Calculated properties

Formula, Space group, Method, Remark, Result, observed
As2SeS, P1, rev-vdW-DF2, -, ΔE_f -0.07 eV per atom, -
Be4UN4, I4/m, the free ion's multiplets, -, "μ_eff (free f ion, 300 K) 3.7 μ_B", -
CoS2, Pa-3, r2SCAN, -, computed energy gap 0.00 eV, "band gap = 0 eV (a metal, no gap)"
BaCu2O4, Cmmm, r2SCAN, -, ρ 4.98 g cm⁻³; cohesive energy per atom 4.47 eV per atom, -
Ca4U2O9, C2/c, r2SCAN, -, ΔE_f -3.44 eV per atom, -
NiFeO(PO4), C2/c, r2SCAN+U, -, ΔE_f -1.99 eV per atom, -
PmSmN2, R-3m, HSE06, 4f levels left out, computed direct gap E_g^dir 0.76 eV, -
NaSe, P-6m2, r2SCAN, -, magnetic moment per atom 0.00 μB per atom, -
RbScS2, R-3m, HSE06, -, volume 24.3 A^3/atom, "volume = 23.98 Å³/atom (293 K, diffraction)"
tetradymite-type Sb2Te2Se, R-3m, r2SCAN+D4, -, ρ 6.13 g cm⁻³; decomposition energy (negative if stable) -10 meV per atom, -
KZn4P3, R-3m, LAK, -, ρ 3.98 g cm⁻³; decomposition energy (negative if stable) -11 meV per atom, -
Ag2FeSnSe4, I-42m, r2SCAN, -, computed direct gap E_g^dir 0.57 eV, -
Na2GeN2, Ibam, HSE06, -, ΔE_f -0.13 eV per atom, -
GaSe3S3Br3, C2/m, r2SCAN+D4, -, volume 32.5 A^3/atom, -
Mn3IrN, P6_3/mmc, r2SCAN, -, largest atomic magnetic moment 3.13 μ_B; saturation magnetic polarisation J_s 0.66 T; magnitude of the spin polarization at the Fermi level 18 %; energy advantage of parallel spin alignment over the best alternative arrangement -233 meV per magnetic atom, -
PbFCl-type BaHCl, -, r2SCAN, -, ΔE_f -1.86 eV per atom, -